Q: What does HSE give for NbTa2 in Fd-3m (remark: without LO-TO splitting)?
A: The highest optical phonon frequency at Γ is 269 cm-1.

Q: What does r²SCAN give for GaAl2As3 in C222 (remark: without LO-TO splitting)?
A: The highest optical phonon frequency at Γ is 386 cm-1.

Q: What does HSE give for RhNaCl$_6$ in R$\bar{3}$ (remark: without LO-TO splitting)?
A: The highest optical phonon frequency at Γ is 335 cm-1.

Q: What does r²SCAN give for ordered In$_{0.8}$Al$_{0.2}$P$_{0.2}$As$_{0.8}$ in Imm2 (remark: without LO-TO splitting)?
A: The highest optical phonon frequency at Γ is 353 cm-1.

Q: What does SevenNet-0 (machine-learned potential) give for Sn$_2$AsTe in R$\bar{3}$m (remark: without LO-TO splitting)?
A: The highest optical phonon frequency at Γ is 121 cm-1.

Task: estimate the GGA-PBEsol result for PtTa$_2$W in P4/mmm (remark: without LO-TO splitting).
Answer: highest optical phonon frequency at Γ 190 cm-1

In the lab, unstrained InSb (F-43m) shows a highest zone-centre phonon of 184.8 cm⁻¹.
Q: What does GGA-PBEsol give for InSb-IV in Cmcm (+2.4% uniaxial strain along [001], other dimensions held) (remark: without LO-TO splitting)?
A: The highest optical phonon frequency at Γ is 135 cm-1.

Q: What does WC give for CsLiZnSe2 in I-4m2 (remark: without LO-TO splitting)?
A: The highest optical phonon frequency at Γ is 377 cm-1.

Q: What does GGA-PBEsol give for Mo$_2$TaN$_3$ in R32 (remark: without LO-TO splitting)?
A: The highest optical phonon frequency at Γ is 561 cm-1.

Task: estimate the r²SCAN result for ordered Sn$_{0.4}$Si$_{0.2}$Ge$_{0.4}$ in R3m (at 8 GPa) (remark: without LO-TO splitting).
Answer: highest optical phonon frequency at Γ 413 cm-1

Task: estimate the r²SCAN result for cubic TiS2 in Fd-3m (-2.25% biaxial strain in the (110) plane) (remark: without LO-TO splitting).
Answer: highest optical phonon frequency at Γ 395 cm-1

Q: What does Stillinger-Weber (force field) give for CdHg2ZnTeS3 in Amm2 (+6.75% shear strain between [010] and [001]) (remark: without LO-TO splitting)?
A: The highest optical phonon frequency at Γ is 404 cm-1.

Task: estimate the SevenNet-0 (machine-learned potential) result for SnSc$_2$As in R$\bar{3}$m (remark: without LO-TO splitting).
Answer: highest optical phonon frequency at Γ 205 cm-1

Q: What does GGA-PBEsol give for ordered CdS$_{0.4}$Se$_{0.4}$Te$_{0.2}$ in R3m (remark: without LO-TO splitting)?
A: The highest optical phonon frequency at Γ is 282 cm-1.

Task: estimate the r²SCAN result for SnLa$_2$BaO$_6$ in R3 (remark: without LO-TO splitting).
Answer: highest optical phonon frequency at Γ 568 cm-1

Task: estimate the r²SCAN result for ordered In$_{1.5}$Ga$_{0.5}$Te$_3$ in R3 (remark: without LO-TO splitting).
Answer: highest optical phonon frequency at Γ 154 cm-1

Q: What does GGA-PBEsol give for half-Heusler PtTiGe in F$\bar{4}$3m (-1% uniaxial strain along [001]) (remark: without LO-TO splitting)?
A: The highest optical phonon frequency at Γ is 252 cm-1.

Task: estimate the DFT-LDA result for lead diselenide in I4/mcm (remark: without LO-TO splitting).
Answer: highest optical phonon frequency at Γ 261 cm-1

Q: What does r²SCAN give for TaLaMg$_2$O$_6$ in R$\bar{3}$ (remark: without LO-TO splitting)?
A: The highest optical phonon frequency at Γ is 775 cm-1.

Q: What does DFT-LDA give for NaAlS2 in P-4m2 (remark: without LO-TO splitting)?
A: The highest optical phonon frequency at Γ is 497 cm-1.

Q: What does CHGNet 0.3.0 (machine-learned potential) give for SnMoW in I4/mmm (-0.5% biaxial strain in the (001) plane) (remark: doubtful: it relaxed to a cell whose proportions differ from the given one's by over 8%; without LO-TO splitting)?
A: The highest optical phonon frequency at Γ is 177 cm-1.

Task: estimate the HSE result for RuTi$_5$ in Cmmm (+3% uniaxial strain along [100]) (remark: without LO-TO splitting).
Answer: highest optical phonon frequency at Γ 267 cm-1

Task: estimate the HSE result for BeCdSi2As4 in I-4 (-2.25% uniaxial strain along [001], other dimensions held) (remark: without LO-TO splitting).
Answer: highest optical phonon frequency at Γ 492 cm-1

Task: estimate the rVV10 result for Ga$_3$Cu$_3$S$_3$Te$_2$Se in P31m (remark: without LO-TO splitting).
Answer: highest optical phonon frequency at Γ 310 cm-1